First-principles data

Within hybrid DFT (HSE06), Rb₂AgVSe₄ (space group Ibam) is found to have a calculated E_g (direct) of 1.74 eV and a calculated band gap including spin-orbit coupling of 1.57 eV.
Tc₂Os₃C (10-10) (space group P-3m1) was studied in DFT (r2SCAN), where its specific surface energy equals 3.48 J m⁻².
Within r2SCAN+rVV10, CoVO₄ (space group Cmcm) is found to have a formation energy of -2.02 eV atom⁻¹.
Within r2SCAN+U, Fe₂CrVO₆ (space group R3) is found to have a maximum local magnetic moment of 3.91 Bohr magnetons, a volume magnetization μ_0M of 0.00 T and an energy of the lowest non-ferromagnetic order relative to the ferromagnetic state of -126 meV per magnetic atom.
BaFe₂Ge₂ (space group I4/mmm) (double counting: fixed, bands: r2scan, kelvin: 600, wavelength: 5000) was studied in r2SCAN+DMFT at 600 K with a fixed double counting, where its PM-phase bandgap E_g in the DMFT calculation of optical spectra equals 0.0 eV, its DMFT reflectance at 5000 nm equals 76 %, its DMFT absorption coefficient at 5000 nm equals 17.4 per μm, its DMFT optical spectral weight below 0.5 eV relative to band theory equals 79 %, its DMFT solar absorptance of a flat surface equals 53 % and its DMFT-calculated visible light transmission (VLT) through a 10 nm metal layer equals 31 %.
AgZn3 (space group P-6m2) was studied in DFT (r2SCAN), where its atomic volume equals 15.0 Å^3/atom.
delafossite AuAlO₂ (01-12) (space group R-3m) was studied in DFT (r2SCAN), where its ionization energy equals 4.72 eV.
Within hybrid DFT (HSE06), CoOs₂P₆ (space group P-1) is found to have a calculated E_g (direct) of 1.45 eV.
Ru₂Os₄B₃ (space group P-3m1) was studied in a learned potential, on a structure that the potential relaxed and DFT didn't, where its equilibrium volume V_0 from ML force field relaxation only (no DFT relaxation) equals 11.32 Å^3/atom, its formation energy from a machine-learning potential on its own relaxed structure without DFT relaxation equals -0.144 eV atom⁻¹ and its ΔE_MLIP vs. competing phases (MLIP-relaxed, not DFT-relaxed) equals 51 meV/atom.
The (012) surface of P4S6 (space group P21/c) was studied in r2SCAN+rVV10, where its specific surface energy equals 0.17 J m⁻².
thallium niobate (TlNbO₃) (space group Fd-3m) was studied in hybrid DFT (HSE06), where its formation energy equals -2.16 eV atom⁻¹.
BaCu₄Te₂ (1 1 1) (space group Cmmm) was studied in DFT-PBEsol, where its specific surface energy equals 0.49 J m⁻².
CaY₃Sc₄Te₈ (space group R-3m) was studied in r2SCAN, from the optical spectrum, where its ω_p,intra equals 4.05 eV.
Within r2SCAN+U with independent particles and r2SCAN+U's gap, where absorption reaches 1 per μm, Sr₂YFeO₆ (space group P2₁/c) is found to have a photon energy at α = 1 × 10⁴ cm⁻¹ of 1.45 eV.
Within DFT (r2SCAN), ScZrC₂ (space group R-3m) is found to have an atomic volume of 13.0 Å^3/atom.
The (10-2) surface of B25C6N25 (space group Pm) was studied in r2SCAN+rVV10, where its specific surface energy equals 1.13 J m⁻².
When Te2O5 (P21) is measured, the volume is 13.85 Å³/atom (diffraction). Within HSE06+D3, ditellurium pentoxide (Te₂O₅) (space group P2₁) is found to have an atomic volume of 13.6 Å^3/atom.
Within hybrid DFT (HSE06), YIr(BO₃)₂ (space group R-3) is found to have a calculated E_g (direct) of 4.02 eV.
When HgAl2S4 (I-4) is measured, the volume is 22.07 Å³/atom (diffraction). HgAl₂S₄ (space group I-4) was studied in hybrid DFT (HSE06), where its atomic volume equals 22.8 Å^3/atom.
KTlS (space group Pnma) was studied in G0W0 from r2SCAN (with r2SCAN's spin-orbit coupling added), where its calculated spin-orbit-corrected G0W0 minimum direct gap equals 2.92 eV and its calculated difference between the direct and fundamental band gaps (G0W0+SOC) equals 0.05 eV.
Experimentally, B2O3 (phase not stated) has a mean surface energy of 0.096 J/m² (solid). The (1 1 0) face of boron trioxide (B₂O₃) (space group Imm2) was studied in DFT (r2SCAN), where its specific surface energy equals 0.56 J m⁻².
Within AMSET without the carriers' screening of phonons (r2SCAN's bands fitted to HSE06's, with spin-orbit coupling), Sr₃BN₃ (space group P4/mmm) (temperature: 900, bands: hse06, carriers: electrons, doping: 19) is found to have a thermoelectric power from AMSET for 10¹⁹ electrons/cm³ at 900 K of -297 μV/K, an AMSET power factor at 900 K and optimal electron doping of 2.4 μW/(cm K²), an n-type PF_max at 900 K (AMSET, best axis) of 3.5 μW/(cm K²), an n-type power factor anisotropy at 900 K (AMSET, best-axis peak over worst-axis value at the same doping) of 1.9 and a peak n-type ZT at 900 K with an assumed lattice thermal conductivity of 0.18.
Within hybrid DFT (HSE06), KNbSe₂ (space group P-6m2) is found to have a calculated E_g (direct) of 1.34 eV.
RbTlCu2O2 (space group P-4m2) was studied in r2SCAN+U, where its D_calc equals 6.08 g/cm³ and its energy above the lowest-energy combination of other phases equals 18 meV/atom.